{"compound": "Ti3Zn", "space_group": "Pmm2, #25", "system": "(001) biaxial strain, ε = -1.5%", "method": "DFT (PBEsol)", "density of states within about 0.2 eV of the Fermi level [states/eV per atom]": 1.061, "mean Fermi velocity [10⁵ m/s]": 1.578, "energy relative to the unstrained cell [meV/atom]": 5.595, "mean in-plane stress, positive in tension [GPa]": -2.989}
{"compound": "HfTi3O8", "space_group": "Pm, #6", "system": "(001) biaxial strain, ε = -2%", "method": "DFT (PBEsol)", "lattice constant a [Å]": 5.913, "lattice constant b [Å]": 3.714, "lattice constant c [Å]": 9.367, "density [g/cm³]": 3.634, "mean distance to the nearest neighbour [Å]": 1.846, "shortest distance from Hf to its first shell of neighbours [Å]": 1.911}
{"compound": "ZnGeN2", "space_group": "R3m, #160", "system": "(0001) biaxial strain, ε = +0.8%", "method": "PET-MAD-S 1.6 (machine-learned potential)", "energy relative to the unstrained cell [meV/atom]": 1.728, "mean in-plane stress, positive in tension [GPa]": 2.951}
{"compound": "wurtzite BN", "method": "MACE-MPA-0 (machine-learned potential)", "elastic constant C44 [GPa]": 258.0, "Poisson's ratio (Hill average)": 0.188, "Vickers hardness (empirical estimate) [GPa]": 47.74, "longitudinal speed of sound in a polycrystal [km/s]": 15.29, "transverse speed of sound in a polycrystal [km/s]": 9.476, "elastic Debye temperature [K]": 1726, "experiment": "Knoop hardness = 33.3 GPa (Knoop microhardness), longitudinal speed of sound = 16000 m/s, or 16 km/s (wurtzite, orientational average, inelastic X-ray scattering), transverse speed of sound = 11450 m/s (wurtzite, orientational average, inelastic X-ray scattering), Debye temperature = 1460 K (w-BN (wurtzite)); BN (cubic, F-43m): Poisson's ratio = 0.12 (polycrystal, 298 K)"}
{"compound": "Na2SO4-V", "system": "(001) biaxial strain, ε = +1.5%", "method": "DFT (PBEsol)", "remark": "doubtful", "hole mass (harmonic mean over directions) [m_e]": 6.789}
{"compound": "MgZnO2", "space_group": "R3m, #160", "method": "DFT (PBEsol)", "bulk modulus [GPa]": 131}
{"compound": "Ga5AlP6", "space_group": "Cm, #8", "method": "AM05", "calculated smallest direct gap [eV]": 1.396}
{"compound": "HfZrNb4N6", "space_group": "C2/m, #12", "method": "PW91", "formation energy [eV per atom]": -1.5}
{"compound": "Mo3RuNi2Si3", "space_group": "P3m1, #156", "method": "DFT (PBEsol)", "remark": "doubtful: it includes the strain energy of another functional's geometry", "formation energy [eV per atom]": -0.1}
{"compound": "SrAl2ZrO6", "space_group": "P4/mmm, #123", "method": "DFT (PBEsol)", "remark": "doubtful", "hole mass (harmonic mean over directions) [m_e]": 0.783}
{"compound": "GaP", "space_group": "P6_3/mmc, #194", "method": "r²SCAN+rVV10", "calculated smallest direct gap [eV]": 1.176, "experiment": "GaP (zincblende, F-43m): smallest direct gap = 2.78 eV (300 K)"}
{"compound": "SnZnO2", "space_group": "C2/m, #12", "method": "hybrid DFT (HSE06)", "calculated band gap [eV]": 0.0}
{"compound": "Si5CGe4", "space_group": "R3m, #160", "system": "+3% strain along [1-100], no Poisson relaxation", "method": "DFT (r2SCAN)", "density of states within about 0.2 eV of the Fermi level [states/eV per atom]": 0.044, "energy relative to the unstrained cell [meV/atom]": 8.373, "uniaxial stress, positive in tension [GPa]": 4.449}
{"compound": "Cd5HgTe6", "space_group": "P3m1", "method": "DFT (PBEsol)", "volume [Å³ per atom]": 34}
{"compound": "Fe3CoNi8", "space_group": "Pmmm, #47", "system": "(100) biaxial strain, ε = -0.75%", "method": "DFT (PBEsol)", "magnetic moment [μB per atom]": 1.2}
{"compound": "LiMoP2O8", "space_group": "P2_1/c, #14", "method": "DFT (r2SCAN)", "largest spin moment on one atom [μB]": 0.880}
{"compound": "h-MgO", "space_group": "P6_3/mmc, #194", "method": "GW (G0W0 from PBE)", "calculated band gap [eV]": 5.5, "experiment": "MgO (rocksalt, Fm-3m): band gap = 7.67 eV (direct)"}
{"compound": "Ti3SiO8", "space_group": "P2/m, #10", "system": "-3.6% biaxial strain in (001), no Poisson relaxation", "method": "DFT (PBEsol)", "calculated band gap [eV]": 1.7}
{"compound": "A15 Ta3Sb", "method": "DFT (PBE)", "remark": "doubtful", "density of states within about 0.2 eV of the Fermi level [states/eV per atom]": 0.376}
{"compound": "Zn2SSe", "space_group": "Cm", "method": "DFT (PBEsol)", "volume [Å³ per atom]": 21}
{"compound": "Ba2CoMoO6", "space_group": "Fm-3m", "system": "at 10 GPa", "method": "HSE03", "magnetic moment [μB per atom]": 0.3}
{"compound": "Mn2Pt2GaBi", "space_group": "R3m", "system": "spins alternating (0001) planes", "method": "DFT (PBEsol)", "volume [Å³ per atom]": 19}
{"compound": "Ga2AlAs3", "space_group": "Imm2", "system": "-2% biaxial strain in the (001) plane", "method": "HSE06@PBE", "calculated band gap [eV]": 1.8}
{"compound": "8H-SiC", "space_group": "P6_3mc, #186", "system": "(0001) biaxial strain, ε = +1%", "method": "DFT (PBEsol)", "energy relative to the unstrained cell [meV/atom]": 3.711, "mean in-plane stress, positive in tension [GPa]": 5.709}